{"compound": "TaRb3Se3Te", "space_group": "Cmc2_1", "method": "DFT-HSE06", "calculated smallest direct gap [eV]": 2.711}
{"compound": "PtSn2ZrSe8", "space_group": "P2/m", "system": "at 4 GPa", "method": "HSE12", "calculated smallest direct gap [eV]": 1.097}
{"compound": "brannerite-type ZnV2O6", "space_group": "C2/m", "system": "-2% uniaxial strain along [001]", "method": "mTASK", "calculated smallest direct gap [eV]": 2.836, "experiment": "unstrained ZnV2O6 (C2/m): smallest direct gap = 2.6 eV (powder, diffuse reflectance)"}
{"compound": "Al4Ga2As3Sb3", "space_group": "P3m1", "method": "r2SCAN+D3(BJ)", "calculated smallest direct gap [eV]": 0.232}
{"compound": "X2-Y2SiO5", "system": "+1.5% biaxial strain in the (010) plane", "method": "r2SCAN+rVV10", "calculated smallest direct gap [eV]": 5.253, "experiment": "unstrained Y2SiO5 (C2/c): optical gap = 6.69 eV (8 K)"}
{"compound": "Tl2CaI4", "space_group": "C2/m", "method": "GW (G₀W₀@r2SCAN)", "calculated smallest direct gap [eV]": 4.693}
{"compound": "C2H2N2S", "space_group": "Pnma", "system": "at 4 GPa", "method": "PBE0", "calculated smallest direct gap [eV]": 3.735}
{"compound": "In7NP6", "space_group": "I-4m2", "method": "DFT-PBEsol", "calculated smallest direct gap [eV]": 0.181}